First-principles data

Q: What does r²SCAN give for Hf2Tl2N in P-3m1?
A: The average volume per atom is 19.1 Å³/atom.

Task: estimate the r2SCAN+rVV10 result for orthorhombic Zn₃BeTe₄ in Pmn2₁, orthorhombic.
Answer: average volume per atom 26.6 Å³/atom

Task: estimate the r²SCAN result for BaPdPt2 in C2/m.
Answer: average volume per atom 21.6 Å³/atom

Q: What does HSE give for orthorhombic BaSrZrO₄ in Pnma, orthorhombic?
A: The average volume per atom is 16.1 Å³/atom.

Task: estimate the r²SCAN result for rhombohedral CaAl₂Te₃S in R3m, rhombohedral.
Answer: average volume per atom 31.3 Å³/atom

Q: What does r²SCAN give for monoclinic LiZnBeAlS₄ in Pc, monoclinic?
A: The average volume per atom is 18.2 Å³/atom.

Q: What does r2SCAN+D4 give for PtAuSe4 in P2/m?
A: The average volume per atom is 21.7 Å³/atom.

Q: What does r²SCAN give for orthorhombic BaRhAl₄ in Pmma, orthorhombic?
A: The average volume per atom is 21.6 Å³/atom.

Q: What does r²SCAN give for cubic MoFeSi in F4̄3m, cubic?
A: The average volume per atom is 13.9 Å³/atom.

Task: estimate the r²SCAN result for Sc2Ti19Al39 in Pmmm.
Answer: average volume per atom 16.0 Å³/atom

Q: What does r2SCAN+rVV10 give for hexagonal Ac₂CoSi in P6₃/mmc, hexagonal?
A: The average volume per atom is 29.9 Å³/atom.

In the lab, BiFeO3 (R3c) shows a volume of 12.40 Å³/atom (10 K, diffraction).
Task: estimate the r2SCAN+U result for BiFeO3 in Pcca.
Answer: average volume per atom 14.3 Å³/atom

Task: estimate the HSE result for CsSeH in Pnna.
Answer: average volume per atom 29.6 Å³/atom

Task: estimate the r2SCAN+rVV10 result for Mo3As5Te2 in I4/mmm.
Answer: average volume per atom 18.8 Å³/atom

Q: What does HSE give for rhombohedral La₄Fe₂GaAlO₁₂ in R32, rhombohedral?
A: The average volume per atom is 11.7 Å³/atom.

Q: What does HSE give for rhombohedral Ca₂MgTeO₆ in R3, rhombohedral?
A: The average volume per atom is 12.7 Å³/atom.

Q: What does r²SCAN give for LuAgOTe in P4/nmm?
A: The average volume per atom is 19.8 Å³/atom.

Measurements on FeO (R-3m) find a volume of 10.05 Å³/atom (10 K, diffraction).
Task: estimate the r2SCAN+U result for tetragonal FeO in I4̄m2, tetragonal.
Answer: average volume per atom 12.0 Å³/atom

Q: What does r²SCAN give for hexagonal CuReN₂ in P6₃/mmc, hexagonal?
A: The average volume per atom is 10.7 Å³/atom.

Task: estimate the GGA-PBEsol result for orthorhombic La₃As₂Se in Immm, orthorhombic.
Answer: average volume per atom 28.1 Å³/atom

Q: What does r²SCAN give for cubic YCuSn in F4̄3m, cubic?
A: The average volume per atom is 22.4 Å³/atom.

Task: estimate the r²SCAN result for orthorhombic W₄Co₂InSn in Cmcm, orthorhombic.
Answer: average volume per atom 16.7 Å³/atom

Task: estimate the r²SCAN result for Pd20Rh4Te15 in P1 (no spin).
Answer: average volume per atom 21.4 Å³/atom

Task: estimate the r2SCAN+rVV10 result for monoclinic AgCdBeAlS₄ in Pc, monoclinic.
Answer: average volume per atom 19.9 Å³/atom

Task: estimate the r2SCAN+rVV10 result for cubic Lu₅Se₆S₂ in P4₃32, cubic.
Answer: average volume per atom 26.5 Å³/atom

Task: estimate the r²SCAN result for LaNi7Pt56 in Fm-3m.
Answer: average volume per atom 15.1 Å³/atom

Q: What does r2SCAN+rVV10 give for tetragonal Na₂CuSbS₄ in I4̄2m, tetragonal?
A: The average volume per atom is 23.9 Å³/atom.

Q: What does HSE06+D3 give for Bi2O(SeO3)(SeO4) in C2/c?
A: The average volume per atom is 14.4 Å³/atom.

Task: estimate the r2SCAN+rVV10 result for trigonal Pt₄Te₇ in P3m1, trigonal.
Answer: average volume per atom 27.0 Å³/atom

Task: estimate the r²SCAN result for tetragonal MgPd₃S₄ in I4/mmm, tetragonal.
Answer: average volume per atom 16.3 Å³/atom

Q: What does r2SCAN+rVV10 give for rhombohedral Mo₃N₄ in R3̄m, rhombohedral?
A: The average volume per atom is 9.7 Å³/atom.

Q: What does r²SCAN give for tetragonal TiTa₂ in P4₂/mnm, tetragonal?
A: The average volume per atom is 17.7 Å³/atom.